Computed values

hexagonal GaTe [P6₃/mmc], P_Te center, 1 in 16 by HSE06+D3(BJ) => calculated widest gap in the density of states around E_F 0.511 eV, calculated electronic gap between occupied and empty levels 0.000 eV [expt.: GaTe (P63/mmc): smallest direct gap = 1.45 eV (film, optical transmission)]
cubic GaIrRuV [F-43m] by MACE-MPA-0 (machine-learned potential) => lowest optical phonon frequency at Γ (imaginary shown as negative) 164.7 1/cm